1. bismuth trisulfide, two-dimensional (2D) nanosheet, at the lattice parameters of Bi2Se3: HSEsol ionization energy 7.07 eV
2. GaAlO3 (space group R32), +1.5% biaxial strain in the (0001) plane, other dimensions held: HSE06@PBE calculated direct band gap 5.519 eV; vs observed: GaAlO3 (alloy, R-3c): band gap = 6.45 eV (film, XPS energy-loss onset)
3. AuCuSn2 (space group P-3m1): PET-OMat-S (machine-learned potential) lowest zone-center optical phonon frequency (negative if imaginary) 30.87 1/cm
4. Sn3CdHgSe5 (space group Cm): PBE mean bond length between the Hg site and its 5 nearest neighbours 2.933 Å
5. CuS2Y (space group I-42d): PBE bulk modulus B_0 60 GPa
6. LuNbSe6 (space group Pm): PBEsol calculated bandgap energy 0.00 eV
7. Ca2In2O5 (space group Ima2), +0.5% biaxial strain in the (001) plane: HSE06@PBE calculated direct band gap 2.223 eV
8. TiCu (space group P-6m2): PBE density of states within about 0.2 eV of the Fermi energy 1.183 states/eV per atom, mean magnitude of the group velocity on the Fermi surface 2.725 10⁵ m/s
9. monoclinic copper germanium sulphide, -1% (001) biaxial strain: PBEsol mean atomic volume 17.7 Å^3/atom
10. As2Nb3P2Ta (space group Pmm2): r2SCAN calculated bandgap energy 0.00 eV
11. In3AlO6 (space group R3), -0.8% biaxial strain in the (0001) plane: HSE06@PBE calculated bandgap energy 3.15 eV
12. Se5Te3W4 (space group P3m1): LDA calculated bandgap energy 0.55 eV
13. Sr2ZrSnO6 (space group P4/mmm), at 4 GPa: LDA calculated bandgap energy 4.13 eV
14. AlInPSb (space group Pmm2), +2% (001) biaxial strain: PBE distance from antimony to the furthest atom in its first coordination sphere 2.802 Å, lattice strain Δd/d_0 of the (001) planes -2.070 %
15. hexagonal Mn3Ga (space group P63/mmc): PET-OMat-S (machine-learned potential) (remark: not the ground state) mean atomic volume 12.1 Å^3/atom
16. Ba2O6TiZr (space group P4/mmm), at 4.5 GPa: PBEsol mean atomic volume 13.4 Å^3/atom